Simulation summary

hybrid DFT (HSE06) run on Zr2SnN in P6_3/mmc finished: density of states within about 0.2 eV of the Fermi energy = 0.344 states/eV per atom
rSCAN run on rutile GeO2 in P42/mnm, +4.5% shear strain between [001] and [110] finished: calculated VBM–CBM gap = 2.4 eV [measured: unstrained GeO2 (rutile, P42/mnm): optical gap 5.35 eV (direct-allowed transition)]
DFT-LDA run on ordered Hf0.5Zr0.5S2 in P2/m finished: calculated minimum direct energy gap = 0.956 eV
GLLB-SC run on MgCdSi2As4 in I-4 finished: hole effective mass (harmonic mean over directions) = 0.271 m0
DFT (r2SCAN) run on Cu3NbSe3Te in R3m finished: total (electronic + ionic) dielectric constant = 8
DFT (r2SCAN) run on In3NbS4 in I-43m finished: ΔH_f = -0.7 eV per atom
hybrid DFT (HSE06) run on Ni2PtMn in P4/mmm finished: c13 = 111.2 GPa, c33 = 192.3 GPa, c44 = 86.93 GPa, largest on-site spin moment = 4.225 Bohr magnetons, VRH Poisson's ratio = 0.307, polycrystalline longitudinal sound velocity = 4.581 km s⁻¹
AM05 run on Hf2Pt3Al in R-3m finished: volume per atom = 16 Å3/atom
DFT (r2SCAN) run on Fe3Si in Fm-3m finished: volume per atom = 11 Å3/atom [measured: volume 11.24 Å³/atom (diffraction)]
DFT (PBEsol) run on Pb3SSe2 in P-3m1 finished: incompressibility = 56 GPa
HSE06+D3 run on Sn2SiS2Se4 in P3m1 (remark: without LO-TO splitting) finished: maximum zone-center phonon frequency (no LO-TO splitting) = 468 cm-1
DFT (r2SCAN) run on Ca2RhLiN in P4/mmm, on the lattice of Ca2RhAgN finished: c-axis resistivity scaling figure of merit (ρ_0λ) = 7.176 10⁻¹⁶ Ω m²